Computed values

manganous oxide (MnO) in R-3m, -1% biaxial strain in the (0001) plane
functional: PBE
volume: 10.8 Å³/atom
experiment: unstrained MnO (Fm-3m): volume 10.97 Å³/atom (diffraction)

ZrSi5N8 in F-43m
functional: PBEsol
static dielectric constant: 15.6

InAg7O4 in C2/m, +2.25% biaxial strain in the (001) plane
functional: PBEsol
energy relative to the unstrained cell: 0.878 meV/atom
mean in-plane stress, positive in tension: 0.357 GPa

AsGa2Al3N6 in Cm
functional: PBEsol
remark: doubtful: the cell's symmetry or starting geometry may have kept it from a lower structure
formation energy: -0.76 eV/atom

CoPd2Ni in Pmm2
functional: optB88-vdW
density of states within about 0.2 eV of the Fermi level: 1.052 states/eV per atom
mean Fermi velocity: 2.981 10⁵ m/s
spin polarisation near the Fermi level: -73.95 %
largest spin moment on one atom: 1.874 μB

BaSrHf2O6 in Amm2, +1% biaxial strain in the (001) plane
functional: mBJ
electron effective mass: 0.54 m_e

rhombohedral BiAlO3, +1% biaxial strain in the (0001) plane
functional: PBEsol
energy relative to the unstrained cell: 2.734 meV/atom
mean in-plane stress, positive in tension: 3.930 GPa

Ta3B2Si in P-3m1
functional: PET-OMAD-S (machine-learned potential)
lowest optical phonon at the zone centre (negative if imaginary): 82.57 cm⁻¹

In3ScO6 in R3, -2.25% biaxial strain in the (0001) plane
functional: PBEsol
lattice constant a: 5.341 Å
lattice constant c: 14.86 Å
density: 6.587 g/cm³
mean distance to the nearest neighbour: 2.083 Å
shortest distance from O to its first shell of neighbours: 2.046 Å
longest distance from O to its first shell of neighbours: 2.256 Å

Pb2Ge2C in Cm
functional: RPBE
remark: doubtful: it includes the strain energy of another functional's geometry
formation energy: 0.58 eV/atom

CaSnTi2O6 in P4/mmm
functional: MACE-MPA-0 (machine-learned potential)
formation energy: -2.79 eV/atom

W6Mo in Fmmm
functional: PET-OMat-S (machine-learned potential)
volume: 16.1 Å³/atom